First-principles data

Q: What does PBE+D3(BJ) give for ordered Ga$_{0.25}$Al$_{0.75}$As$_{0.75}$Sb$_{0.25}$ (Cm, No. 8)?
A: The directional harmonic mean hole mass ⟨1/m$_{h}$*⟩⁻¹ is 0.190 m0.

Q: What does DFT-PBEsol give for AlGaInP$_{3}$ (P3m1, No. 156) (cell parameters taken from InGaAlAs$_{3}$)?
A: The elastic stiffness constant C$_{33}$ is 114.5 GPa, the elastic stiffness constant C$_{44}$ is 32.44 GPa, the VRH Poisson's ratio is 0.169, the longitudinal wave speed c$_{L}$ in a polycrystal is 5.271 km s⁻¹, the polycrystalline shear wave velocity is 3.327 km s⁻¹ and the elastic-constant Debye temperature T$_{D}$ is 374.8 K.

Q: What does PBEsol+U give for PbTiO$_{3}$ (lead(II) titanate) (Amm2, No. 38)?
A: The volume per atom is 12 Å³ per atom.
When PbTiO3 (P4mm) is measured, the volume is 12.68 Å³/atom (298 K, diffraction).

Q: What does HSE06@PBE give for a 2D form of WTe$_{2}$ (tungsten(IV) telluride)?
A: The valence band maximum below the vacuum level is 4.8 eV.